Within r²SCAN, ScAgAlSn (Pmmm) is found to have a volume of 19 Å³ per atom.
Bi₂MgCaRb₂ (P-4m2) was studied in optB88-vdW, where its volume equals 39 Å³ per atom.
ordered Sn₁.₅Ge₂.₅Pb₃ (Cm) was studied in PET-MAD-S 1.6 (machine-learned potential), where its volume equals 33 Å³ per atom.
C₄H₁₆Cl₆N₂Pt (Immm) (at 8 GPa) was studied in r²SCAN+D3(BJ) (remark: doubtful: the cell isn't fully relaxed), where its volume equals 10 Å³ per atom.
Within PET-OMAD-S (machine-learned potential), Be2GeSiAs4 (Fmm2) is found to have a volume of 19 Å³ per atom.
Within GGA-PBEsol, RhNaSe₂ (R-3m) is found to have a volume of 20 Å³ per atom.
WTaN₂ (P-6m2) was studied in DFT-LDA, where its volume equals 10 Å³ per atom.
ZnCd₅Se₃Te₃ (P3m1) was studied in PET-MAD-S 1.6 (machine-learned potential), where its volume equals 31 Å³ per atom.
FePd4Ni4 (C2/m) was studied in r²SCAN, where its volume equals 13 Å³ per atom.
Within r²SCAN, Cr₂NiScO₆ (R3) (uniaxial [11-20] strain of -3.6%) is found to have a volume of 10 Å³ per atom.
FrCs3H4O4 (P1) (P1 order with 40% unlike pairs) was studied in HSE, where its volume equals 20 Å³ per atom.
Ir₉FeV₂ (P4/mmm) was studied in SevenNet-0 (machine-learned potential) (remark: not the ground state), where its volume equals 14 Å³ per atom.
Within SevenNet-l3i5 (machine-learned potential), TaNb2P3 (Immm) (at 3 GPa) is found to have a volume of 16 Å³ per atom.
moncheite (platinum ditelluride) (biaxial ε∥ = -2%, (0001) plane) was studied in GGA-PBEsol (remark: doubtful: it relaxed to a cell whose proportions differ from the given one's by over 8%), where its volume equals 24 Å³ per atom. Measurements on unstrained PtTe2 (P-3m1) find a volume of 24.43 Å³/atom (diffraction).
C₂H₄O₂SSe (Pc) was studied in MACE-MPA-0+D3(BJ) (machine-learned potential), where its volume equals 13 Å³ per atom. In experiments on C2H4O2SSe (Pc), the volume is 11.87 Å³/atom (173 K, diffraction).
Al₅NiCo₄ (P4/mmm) was studied in GGA-PBEsol, where its volume equals 11 Å³ per atom.